## SiSn (010) surface (space group Cm, #8), 4.2 Å slab, dangling bonds saturated with H
GGA-PBEsol results
electron affinity: 3.2 eV

## LiMgAs (100) surface (space group P4/nmm, #129), d_slab = 7.9 Å
rev-vdW-DF2 results
electron affinity: 3.7 eV

## GeSi3 (001) surface (space group P2/m, #10), 20.3 Å slab, dangling bonds saturated with H
GGA-PBE results
electron affinity: 3.8 eV

## Ge2SSe (space group Pmc21, #26), free-standing 2D crystal, number of layers: 1
rev-vdW-DF2 results
electron affinity: 3.5 eV

## VCrP2Se8 (space group C2, #5), free-standing 2D crystal, number of layers: 1
r2SCAN+rVV10 results
electron affinity: 5.2 eV

## cotunnite-type PbF2 (010) surface, d_slab = 9.6 Å
r²SCAN results
electron affinity: 1.7 eV

## tetragonal GeO2 (101) surface, d_slab = 9.7 Å
HSE06@PBE results
electron affinity: 5.3 eV

## InGaAlN3 (100) surface (space group P21, #4), d_slab = 4.9 Å
revPBE+D3(BJ) results
electron affinity: 3.9 eV

## NbMoReS6, neutral sulfur vacancy (VS) (next to 1 Mo and 2 Re) in a sheet, 27-atom supercell
GGA-PBE results
electron affinity: 5.2 eV

## HfSiO4 (010) surface (space group Cmmm, #65), d_slab = 9.8 Å
GGA-PBE results
electron affinity: 5.9 eV

## Janus SnSSe, free-standing 2D crystal, number of layers: 1
r2SCAN+D3(BJ) results
remark: doubtful
electron affinity: 5.4 eV

## Bi2Sb2Se3S3, free-standing 2D crystal
HSE06@PBE results
electron affinity: 5.0 eV

## Ta2O5 (010) surface (space group Cmmm, #65), d_slab = 13.1 Å
GGA-PBE results
electron affinity: 4.6 eV
expt.: Ta2O5 (phase not stated): electron affinity 3.3 eV

## CsNa2BO3, thin (100)-oriented layer, about 9 Å thick, with selenium in place of the outermost oxygen
r²SCAN results
electron affinity: 1.4 eV

## MgPbO2 (100) surface (space group P4/nmm, #129), d_slab = 8.0 Å
GGA-PBE results
electron affinity: 4.0 eV

## NiBr2 (space group R-3m, #166), free-standing 2D crystal, 3-layer
HSE03 results
electron affinity: 4.2 eV

## BeGeAs2 (11-20) surface (space group R3m, #160), d_slab = 7.6 Å
PW91 results
electron affinity: 4.8 eV

## Li2ClBr (space group P4/mmm), (110) surface, 5.3 Å film
GGA-PBE results
electron affinity: 1.7 eV

## cubic AlN (110) surface (space group F-43m, #216), d_slab = 10.8 Å
r²SCAN results
electron affinity: 2.6 eV
expt.: AlN (wurtzite, P63mc): electron affinity 1.9 eV (298 K)

## MgZnCl4 (space group C2/m, #12), free-standing 2D crystal, number of layers: 1
DFT-LDA results
electron affinity: 3.1 eV

## AgAlCl4 (space group C2/m, #12), free-standing 2D crystal, 2-layer
HSE06@PBE results
electron affinity: 3.0 eV

## rock-salt NaCl (110) surface, d_slab = 11.9 Å
r2SCAN+D3(BJ) results
electron affinity: 1.4 eV
expt.: NaCl (Fm-3m): electron affinity 0.8 eV (published photoelectric threshold minus luminescence-excitation gap)

## Mg3F2Br4 (100) surface (space group I4/mmm, #139), d_slab = 7.8 Å
GGA-PBE results
electron affinity: 3.5 eV

## Ba2CaF6 (11-20) surface (space group P-3m1, #164), d_slab = 6.3 Å
GGA-PBEsol results
electron affinity: 0.8 eV

## GaBAsSb (11-20) surface (space group R3m, #160), d_slab = 7.7 Å
HSE06@PBE results
electron affinity: 4.0 eV

## BiSbSeTe2 (space group P2/m, #10), free-standing 2D crystal, number of layers: 1
PBE+D3(BJ) results
electron affinity: 4.3 eV

## rhombohedral BiI3 (space group R-3, #148), free-standing 2D crystal, 2-layer
LAK results
electron affinity: 3.7 eV

## Hf2ZrS6 (space group R-3, #148), free-standing 2D crystal, number of layers: 1
r2SCAN+rVV10 results
electron affinity: 5.2 eV

## SnPtS2Se2 (space group P2/m), sheet, 2 layers
DFT-LDA results
electron affinity: 5.0 eV

## PbSnSe2 (100) surface (space group P4/nmm, #129), d_slab = 6.5 Å
GGA-PBE results
electron affinity: 4.0 eV

## Ga2AsSb (11-20) surface (space group P3m1, #156), d_slab = 10.6 Å
PBE+D3(BJ) results
electron affinity: 4.0 eV

## Cd2SeTe (11-20) surface (space group P3m1, #156), d_slab = 8.8 Å
GGA-PBEsol results
electron affinity: 4.0 eV